DFT results

## Hf<sub>2</sub>MgO<sub>5</sub> (space group #63)
r2SCAN results
mean atomic volume: 13 Å3/atom

## In<sub>8</sub>Te (space group #164)
r²SCAN+rVV10 results
mean atomic volume: 28 Å3/atom

## VCa<sub>3</sub>As<sub>3</sub> (space group #62)
r²SCAN+rVV10 results
mean atomic volume: 24 Å3/atom

## ThPbCl<sub>6</sub> (space group #2), treated as non-magnetic
r²SCAN+rVV10 results
mean atomic volume: 28 Å3/atom

## HgAg<sub>2</sub>GeTe<sub>4</sub> (space group #82)
r²SCAN+rVV10 results
mean atomic volume: 32 Å3/atom

## magnesium pyroarsenate (space group #15)
r2SCAN results
mean atomic volume: 12 Å3/atom
measured: Mg2As2O7 (C2/m): volume 11.77 Å³/atom (diffraction)

## Ni<sub>3</sub>Fe<sub>2</sub> (space group #12)
r2SCAN results
mean atomic volume: 11 Å3/atom

## Pd<sub>4</sub>La<sub>3</sub>Ge<sub>4</sub> (space group #71)
r²SCAN+rVV10 results
mean atomic volume: 21 Å3/atom

## Hf<sub>2</sub>GdRb<sub>3</sub>O<sub>4</sub>N<sub>2</sub> (space group #12)
r2SCAN results
mean atomic volume: 16 Å3/atom

## K2NiF4-type Rb2MgF4 (space group I4/mmm)
r²SCAN+rVV10 results
mean atomic volume: 16 Å3/atom

## pyrochlore indium disilicate
r2SCAN results
mean atomic volume: 10 Å3/atom
measured: In2Si2O7 (C2/m): volume 11.89 Å³/atom (300 K, diffraction)

## BaSr6GdMg8O16 (space group Pm)
r2SCAN results
mean atomic volume: 14 Å3/atom

## Zn<sub>23</sub>AgO<sub>24</sub> (space group #12)
r²SCANh results
mean atomic volume: 10 Å3/atom

## NiMgO<sub>3</sub> (space group #163)
r²SCAN+U+rVV10 results
mean atomic volume: 9 Å3/atom

## AlBeAgTe<sub>3</sub> (space group #8)
r²SCAN+rVV10 results
mean atomic volume: 27 Å3/atom

## Ni<sub>2</sub>Cs<sub>2</sub>C<sub>6</sub>O<sub>15</sub> (space group #167)
r²SCAN+U results
mean atomic volume: 14 Å3/atom

## zinc silicon arsenide (space group #115)
r2SCAN results
mean atomic volume: 21 Å3/atom

## copper manganite (space group #74)
r²SCAN+U results
mean atomic volume: 10 Å3/atom
measured: CuMn2O4 (Fd-3m): volume 10.25 Å³/atom (diffraction)

## Si<sub>2</sub>CN<sub>4</sub> (space group #84)
r2SCAN results
mean atomic volume: 18 Å3/atom

## Ga<sub>5</sub>NiSc (space group #123)
r2SCAN results
mean atomic volume: 16 Å3/atom

## Ca2HfZrN4 (space group P2/m)
r2SCAN results
mean atomic volume: 13 Å3/atom

## NbBaKS<sub>4</sub> (space group #62)
HSEsol results
mean atomic volume: 28 Å3/atom

## FeMg<sub>11</sub>GdSi<sub>11</sub>O<sub>36</sub> (space group #6)
HSEsol results
mean atomic volume: 8 Å3/atom

## LiAgO (space group I4/mmm)
r2SCAN results
mean atomic volume: 13 Å3/atom